Computed values

Within DFT-PBE, hcp Pd in P6$_{3}$/mmc is found to have a lowest optical phonon frequency at Γ (imaginary shown as negative) of 75.54 cm⁻¹. HfZr2TiO8 in P-42m (-1.5% uniaxial strain along [001]) was studied in DFT-PBEsol, where its E(ε) − E(0) equals 2.703 meV atom⁻¹ and its tension-positive uniaxial stress equals -5.186 GPa. Within AM05, AlScN$_{2}$ in P3m1 (remark: doubtful) is found to have a hole effective mass m$_{h}$* harmonically averaged over directions of 4.747 m0. Y2MnFeO6 in Fm-3m was studied in DFT-PBE, where its average DOS within approximately ±0.2 eV of the Fermi level equals 0.266 states/eV per atom, its spin polarization around the Fermi energy equals -84.23 % and its maximum local spin moment equals 3.413 μ_B. Within DFT-PBEsol, YNbO4 in P21 is found to have a min. Nb–1NN distance of 1.922 Å and a longest Nb–neighbour distance in the first coordination sphere of 2.175 Å. CrNbN in P4/nmm (-1.5% equibiaxial strain in (001)) was studied in rev-vdW-DF2, where its volume equals 11 Å3/atom. In the lab, unstrained CrNbN (P4/nmm) shows a volume of 11.36 Å³/atom (diffraction). ZnS in P6$_{3}$/mmc was studied in revTPSS (remark: doubtful: it includes the strain energy of another functional's geometry), where its relative energy E$_{rel}$ (reference: R3m structure) equals 236.5 meV atom⁻¹. Mg5MnSe2Te4 in Cm was studied in MACE-MPA-0 (machine-learned potential), where its volume equals 32 Å3/atom.